Simulation summary

Compound & Space group & System & experiment & Functional & Calculated minimum direct band gap [eV] \\
\hline
orthorhombic Al$_5$NP$_3$As(100) surface & Imm2 & 3.8 Å film & - & HSE06 & 1.982 \\
monoclinic MgPbBr$_4$ & P2/m & ultrathin sheet, 2 layers & - & r²SCAN+rVV10 & 3.978 \\
rhombohedral Ge$_6$SiC(11-20) surface & R3m & 3.8 Å film & - & PBEsol & 0.690 \\
rhombohedral ordered Cd$_{0.25}$Zn$_{0.75}$S(11-20) surface & R3m & 7.7 Å film & Cd0.25Zn0.75S (alloy, P63mc): band gap = 3.2 eV (film, optical absorption) & HISS & 3.800 \\
monoclinic Cs$_2$OsO$_2$F$_4$(010) surface & C2/m & 6.3 Å film & - & HSE06 & 3.202 \\
rhombohedral MgPb$_3$S$_4$(11-20) surface & R-3m & 6.1 Å film & - & HSE06 & 0.904 \\
Cu2O & Pn-3m & (311) surface, 6.4 Å film & bulk Cu2O (Pn-3m): band gap = 2.1 eV (direct) & HISS & 2.402 \\
monoclinic Hf$_2$TiS$_4$Se$_2$ & C2/m & ultrathin sheet, 2 layers & - & HSE12s & 1.210 \\